Calculated properties

CoNi2 (R-3m, No. 166) by r²SCAN → E_form 0.01 eV/atom
Bi2TiO5 (Cmc2_1, No. 36) by r²SCAN → crystallographic density Dx 7.30 g/cm^3, ΔE vs. competing phases 13 meV per atom, atomisation energy per atom 4.98 eV/atom
NaNbO3 (P-1, No. 2) by HSE06 → calculated Eg (direct) 5.20 eV; vs experimental value: NaNbO3 (Pbcm): smallest direct gap = 4.45 eV (295 K, spectroscopic ellipsometry)
Ba4Cu3O6F2 (I4/mmm) by r2SCAN+U → bulk elastic modulus 95 GPa
MoGaGe (Fdd2, No. 43) by r²SCAN → E_form -0.13 eV/atom
Ni6As7 (P-6m2, No. 187), (0001)-oriented surface, spin-restricted by r²SCAN → γ_surf 0.51 J/m2
PrCoO3 (R-3c, No. 167) by r²SCAN (remark: 4f moments left out) → magnetic moment 0.00 μB per atom
Ge2TeSe (C2/m, No. 12) by r2SCAN+rVV10 → crystallographic density Dx 5.58 g/cm^3, ΔE vs. competing phases 9 meV per atom, atomisation energy per atom 3.48 eV/atom, DOS at the Fermi level 0.07 per eV per atom
SrCe2O4 (Cmcm, No. 63) by r²SCAN → bulk elastic modulus 98 GPa
Ag5Ga3Te8 (P-4), (102) surface, slab: large by r²SCAN → r²SCAN adsorption energy of COOH -0.61 eV
La2Cu2Te3Se (P21) by HSE06 → calculated E_gap 1.12 eV
NaGeSi12C12H9 (P1) by r2SCAN+rVV10 → hole self-trapping energy 0.63 eV, STH level depth 1.63 eV
PrO(NO3) (P-62c, No. 190) by r²SCAN (remark: 4f moments left out) → magnetic moment 0.00 μB per atom
LiGaSe2 (P-4m2, No. 115), (113)-oriented surface by r2SCAN+rVV10 → γ_surf 0.59 J/m2
CdBeTe2 (P3m1, No. 156) by r2SCAN+rVV10 → magnetic moment 0.00 μB per atom
K2ZrSnTe4 (P2/c) by DD-r2SCANH with spin-orbit coupling → calculated E_gap 1.23 eV
HgF2 (P6_3mc, No. 186) by r2SCAN+rVV10 → E_form -1.62 eV/atom; vs experimental value: HgF2 (cubic, Fm-3m): formation enthalpy = -422.6 kJ/mol, or -1.46 eV/atom (298 K)
Ca2Mg7NiTe9 (R3m, No. 160), (11-20)-oriented surface by the study of adsorption in HSE06+D4 (starting from r2SCAN+rVV10's structures) → adsorption energy ΔE_H calculated with HSE06+D4 -0.87 eV
CuCd2AlTe4 (I-4, No. 82), H interstitial defect (H(i)) by the study of a defect (r2SCAN+rVV10, against HSE06's band edges) → ΔHf of the defect at EF = E_VBM + Eg/2 in its most favorable growth limit 1.85 eV
Sr2SnGeTe4 (R-3m, No. 166) by HSE06 → calculated Eg (direct) 1.68 eV, calculated energy gap including spin-orbit interaction 1.58 eV
LiAl2SbO6 (R3, No. 146) by r²SCAN → magnetic moment 0.00 μB per atom
Ca8As2S5 (I4/mmm) by r²SCAN → calculated E_gap 0.00 eV
La3Pd3Bi4 (I-43d, No. 220) by r2SCAN+rVV10 → magnetic moment 0.00 μB per atom
Al2Ge5O13 (P-1, No. 2) by G0W0 from r2SCAN, before the exciton → calculated QP gap Eg (G₀W₀, no e–h interaction) 5.37 eV
Lu2Ge2O7 (P41212), (101) surface by r²SCAN → γ_surf 1.40 J/m2
Ba3MgAu4 (Cmcm) by r²SCAN → crystallographic density Dx 8.41 g/cm^3, ΔE vs. competing phases 10 meV per atom, atomisation energy per atom 3.44 eV/atom, DOS at the Fermi level 0.56 per eV per atom
Cd(OH)F (P6_3mc, No. 186) by r2SCAN+rVV10, averaged at 300 K → mean hole effective mass mh* 2.65 m_0
BiHf4Zr3O16 (P1), (011) surface by r²SCAN → γ_surf 1.31 J/m2
BiMoO4Cl (C2/m) by r2SCAN+D4 → magnetic moment 0.00 μB per atom
Ca4LaRu2ICl (I4/mcm) by PBEsol → E_form -0.62 eV/atom
bunsenite (NiO) by r2SCAN, at 300 K with vibrations → V(300 K) from r2SCAN with phonon contributions 9.13 Å^3/atom; vs experimental value: volume = 9.08 Å³/atom (diffraction)
CsHfZrTi4GaSi9Te2 (Pmm2, No. 25) by r2SCAN+rVV10 → atomic volume 17.9 Å^3/atom